First-principles data

| Formula | Symmetry | System | Method | Remark | Result | measured |
|---|---|---|---|---|---|---|
| S₂Se₂TaW | P3m1, trigonal | (0001) biaxial strain, ε_∥ = +1%, ε_⊥ = 0 | r2SCAN+D3(BJ) | - | average distance from each atom to its closest neighbor 2.497 Å; smallest first-neighbour distance of selenium 2.547 Å; longest Se bond length in the first coordination shell 2.584 Å | - |
| NaBiRu2O6 | P4mm | - | GGA-PBE | - | unit cell dimension a 5.780 Å; c 3.769 Å; D_calc 6.992 g/cm³; average distance from each atom to its closest neighbor 2.054 Å; min. NN distance for Ru 1.865 Å | - |
| W2MoC3 | P-6m2 | - | PET-OMat-S (machine-learned potential) | - | bulk modulus B_0 366 GPa | - |
| CdCu₃O₈SiSn | R3m, rhombohedral | ε_biax = -2% in the (0001) plane | GGA-PBEsol | - | largest local magnetic moment (spin contribution) 0.598 μB; strain energy 5.060 meV atom⁻¹; mean biaxial stress (tension positive) -3.673 GPa | - |
| tungsten molybdenum oxide WMoO₆ | P4mm, tetragonal | P = 3 GPa | DFT-LDA | - | V/N 13.4 A^3/atom | - |
| CdHg₃STe₃ | Pmm2, orthorhombic | uniaxial strain ∥ [100]: +1.5% | GGA-PBE | - | longest Te bond length in the first coordination shell 2.902 Å; average transverse strain -0.496 % | - |
| AgGaSSe | Pc, monoclinic | P1 ordered phase, 50% dissimilar pairs | GGA-PBE | - | V/N 24.0 A^3/atom | - |
| sodium niobium oxide NaNbO₃ | R3c, rhombohedral | - | HSE06@PBE | - | calculated minimum direct band gap 4.784 eV | NaNbO3 (Pbcm): smallest direct gap 4.45 eV (295 K, spectroscopic ellipsometry) |
| MnFe2Ni9 | P-3m1 | -3% biaxial strain in the (0001) plane | SevenNet-l3i5 (machine-learned potential) | - | strain energy 26.91 meV atom⁻¹; mean biaxial stress (tension positive) -14.01 GPa | - |
| BaHfO₆PbZr | Pmmm, orthorhombic | - | GGA-PBEsol | - | unit cell dimension a 4.153 Å; lattice parameter b 5.870 Å; c 5.871 Å; D_calc 8.240 g/cm³; average distance from each atom to its closest neighbor 2.247 Å | - |
| LiYF4 | R-3m | - | GGA-PBE | - | V/N 13.2 A^3/atom | LiYF4 (I41/a): volume 11.93 Å³/atom (diffraction) |
| 3R-S₂W | - | P = 0.5 GPa | PBE+D3(BJ) | - | V/N 17.2 A^3/atom | S2W (R3m) at ambient pressure: volume 17.74 Å³/atom (diffraction) |
| titanium molybdenum germanide TiMoGe₂ | P6̄m2, hexagonal | ε_biax = +2.4% in the (0001) plane | r²SCAN | - | unit cell dimension a 3.114 Å; c 7.736 Å; D_calc 7.387 g/cm³; average distance from each atom to its closest neighbor 2.621 Å; smallest first-neighbour distance of germanium 2.600 Å; longest Ge bond length in the first coordination shell 3.114 Å | - |
| ruthenium nickel silicide RuNiSi₄ | P4/mmm, tetragonal | - | GGA-PBEsol | - | wavenumber of the lowest-lying optical phonon at the Brillouin zone centre (negative if imaginary) 131.6 cm-1 | - |
| TiCu | Amm2 | -2% uniaxial strain along [100] | GGA-PBE | - | V/N 14.5 A^3/atom | unstrained TiCu (P4/mmm): volume 14.08 Å³/atom (diffraction) |
| hafnium zirconium chloride HfZrCl₈ | P2, monoclinic | ε_biax = +3% in the (001) plane | PBE+D3(BJ) | - | longest Cl bond length in the first coordination shell 2.683 Å; strain along the (001) plane normal -1.045 % | - |
| hexagonal SZn | - | ε_biax = +1.5% in the (101̄0) plane | GGA-PBEsol | - | wavenumber of the lowest-lying optical phonon at the Brillouin zone centre (negative if imaginary) 72.08 cm-1; relative permittivity ε_r (electronic contribution, averaged over directions) 6.010; mean long-wavelength refractive index 2.451 | unstrained SZn (SZn type): electronic permittivity 5.07; unstrained SZn (phase not stated): refractive index 2.37 (mean index) |
| InGaO3 | R32 | -0.75% biaxial strain in the (0001) plane | GGA-PBE | - | calculated E_gap 1.46 eV | unstrained InGaO3 (β-Ga2O3 type, C2/m): band gap 3.3 eV (approximate) |
| magnesium cadmium zinc sulfide MgCdZnS₃ | P3m1, trigonal | - | PET-OMAD-S+D3(BJ) (machine-learned potential) | without LO-TO splitting | highest optical phonon frequency at Γ 418 cm-1 | - |
| GeMgS₆Y₂ | P6̄m2, hexagonal | P = 2 GPa | PET-MAD-S 1.6 (machine-learned potential) | - | V/N 22.8 A^3/atom | - |
| MgGeN2 | P3m1 | - | HSE | - | calculated E_gap 1.28 eV | MgGeN2 (Pna21): band gap 4.28 eV (film, optical transmittance) |
| Ga2B3N3P2 | Cm | at 5 GPa | GGA-PBE | - | calculated minimum direct band gap 1.913 eV | - |
| niobium phosphide NbP | I4₁md, tetragonal | (100) biaxial strain, ε_∥ = -2.4%, ε_⊥ = 0 | GGA-PBE | - | strain energy 25.47 meV atom⁻¹; mean biaxial stress (tension positive) -11.04 GPa | - |
| B₅N₃Sb₂ | R3m, rhombohedral | - | PET-MAD-S 1.6 (machine-learned potential) | - | V/N 10.9 A^3/atom | - |
| Al8As7Bi | Pmm2 | - | GGA-PBEsol | - | bulk modulus B_0 68 GPa | - |
| rock-salt ClLi | - | (110) biaxial strain, ε_∥ = +2.4%, ε_⊥ = 0 | rSCAN | - | m_h* (harmonic average over directions) 1.192 m0; strain energy 3.643 meV atom⁻¹; mean biaxial stress (tension positive) 1.876 GPa | - |
| PtPb3P2 | P1 | - | PET-OMat-S (machine-learned potential) | - | Voigt–Reuss–Hill shear modulus 15.67 GPa; E_Hill 42.56 GPa; Hill-averaged Poisson ratio 0.358; polycrystalline longitudinal elastic wave velocity v_l 2.781 km/s; isotropic aggregate V_S 1.306 km/s; Debye temperature (elastic) 146.8 K | - |
| potassium zinc arsenide KZn₄As₃ | P4/mmm, tetragonal | - | PET-OMAD-S (machine-learned potential) | - | Voigt–Reuss–Hill shear modulus 16.72 GPa; E_Hill 43.42 GPa; elastic stiffness coefficient c11 90.20 GPa; elastic stiffness coefficient c12 15.21 GPa; elastic stiffness coefficient c13 18.46 GPa; elastic stiffness coefficient c33 49.69 GPa | - |
| cadmium zinc selenide Cd₃ZnSe₄ | Pm, monoclinic | uniaxial strain ∥ [100]: +2.4% | PET-OMAD-S (machine-learned potential) | - | V/N 26.9 A^3/atom | - |
| WSSe | P-6m2 | - | optB88-vdW | - | V/N 19.8 A^3/atom | - |
| O₃TeZr₂ | Pmm2, orthorhombic | - | SevenNet-0+D3(BJ) (machine-learned potential) | - | wavenumber of the lowest-lying optical phonon at the Brillouin zone centre (negative if imaginary) 19.31 cm-1 | - |
| Al3P2As | P3m1 | - | GW (G₀W₀@PBE) | - | calculated E_gap 2.02 eV | - |